## PbHgS₂ [P-4m2, #115]
PET-OMat-S (machine-learned potential) results
volume: 31.5 Å3/atom

## ordered Sn₀.₅Si₀.₅O₂ [Cmmm, #65]
DFT (PBE) results
CBM effective mass: 0.26 m_0

## CsPbSnI₅ [Fmmm, #69]
revPBE+D3(BJ) results
volume: 40.4 Å3/atom

## MgCdSn4O6 [P3m1]
DFT (PBE) results
near-Fermi-level density of states (DOS, window half-width ≈ 0.4 eV): 0.201 states/eV per atom

## Mg3CdZn4O8 [Pm]
DFT (PBE) results
formation enthalpy: -1.81 eV/atom

## Nb₃TiO₈ [Cmmm, #65]
DFT (PBE) results
B0: 229 GPa

## BaCuO₂ [Cmcm, #63]
DFT (PBE) results
near-Fermi-level density of states (DOS, window half-width ≈ 0.2 eV): 0.183 states/eV per atom

## RuO4 [P-43n], at 1 GPa
HSE06@PBE results
computed VBM–CBM gap: 3.63 eV

## FePtNi2 [P-6m2], -1.2% uniaxial strain along [1-100]
MACE-MPA-0 (machine-learned potential) results
volume: 12.7 Å3/atom

## YAlO3 [Pnma]
AM05 results
computed VBM–CBM gap: 5.66 eV

## TiGeSi2O8 [Imm2], on the lattice of SnGeSi2O8
DFT (PBEsol) results
computed VBM–CBM gap: 1.59 eV

## SiSn [C2/c], +0.5% biaxial strain in the (001) plane
r2SCAN meta-GGA results
computed direct gap Eg,dir: 0.554 eV

## In₂Ga₂SSe₃ [P3m1, #156]
DFT-LDA results
computed VBM–CBM gap: 0.39 eV

## Mo4InSe8 [F-43m]
DFT (PBE) results
remark: doubtful: it includes the strain energy of another functional's geometry
formation enthalpy: -0.52 eV/atom

## MnV₂As₂O₁₀ [Fdd2, #43]
r2SCAN meta-GGA results
total magnetic moment per atom: 0.47 μB per atom

## ScAlO₃ [R32, #155]
DFT (PBEsol) results
remark: doubtful
hole effective mass (harmonic mean over directions): 1.773 m_0

## AgBiS₂ [R-3m, #166]
CHGNet 0.3.0+D3(BJ) (machine-learned potential) results
volume: 21.3 Å3/atom
lab value: AgBiS2 (P-3m1): volume 22.79 Å³/atom (diffraction)

## SrAsFeReO6 [R3]
DFT (PBE) results
volume: 13.3 Å3/atom

## ordered Mg₀.₂₅Zn₀.₇₅O [P3m1, #156], -2.25% equibiaxial strain in (10-10), other strain components zero
DFT (PBE) results
CBM effective mass: 0.21 m_0

## ordered Sc₀.₅Ga₀.₅N [P4/mmm, #123]
DFT (PBEsol) results
formation enthalpy: -1.05 eV/atom

## In₂AlP₂As [I-4m2, #119]
r2SCAN meta-GGA results
remark: doubtful: it includes the strain energy of another functional's geometry
formation enthalpy: -0.47 eV/atom

## Ta₂NbCo₉ [P-3m1, #164]
PW91 results
computed VBM–CBM gap: 0.00 eV

## CdSb [P4/mmm]
WC results
near-Fermi-level density of states (DOS, window half-width ≈ 0.2 eV): 0.470 states/eV per atom

## Sr2HfTiO6 [Amm2], -2% uniaxial strain along [010]
SevenNet-0 (machine-learned potential) results
volume: 13.3 Å3/atom

## HfZrTi₄N₆ [C2/m, #12], +1.6% axial strain in the [001] direction
DFT (PBEsol) results
near-Fermi-level density of states (DOS, window half-width ≈ 0.4 eV): 0.373 states/eV per atom
E_strained − E_unstrained: 3.296 meV per atom
longitudinal stress in uniaxial tension (+) or compression (−): 6.443 GPa

## tetragonal rutile VO₂, -1.5% axial strain in the [001] direction
DFT (PBEsol) results
volume: 9.6 Å3/atom
lab value: unstrained VO2 (P42/mnm): volume 9.77 Å³/atom (diffraction)

## GaScO₃ [R-3, #148], -1.5% axial strain in the [11-20] direction
DFT (PBEsol) results
computed VBM–CBM gap: 4.26 eV

## B2 CoFe [Pm-3m]
optB88-vdW results
formation enthalpy: -0.03 eV/atom

## RuCoNiSi₆ [P3m1, #156], (0001) biaxial strain, ε = -0.75%
DFT (PBE) results
ε⊥ (normal to the (0001) plane): 0.863 %

## VTe₂, 2D sheet, cell parameters taken from MoTe₂
DFT (PBEsol) results
highest spin magnetic moment among all atomic sites: 0.830 μB

## BaPbSn2O6 [Pmm2]
DFT (PBEsol) results
crystal density: 8.087 g/cm³
mean nearest-neighbour distance: 2.178 Å
a-axis length: 4.116 Å
lattice parameter b: 8.212 Å
lattice constant c: 4.118 Å
avg. NN distance at the Sn site (6 neighbors): 2.061 Å

## ordered Hf₀.₂₅Zr₀.₇₅O₂ [R-3m, #166]
DFT-LDA results
remark: doubtful: it includes the strain energy of another functional's geometry
formation enthalpy: -3.93 eV/atom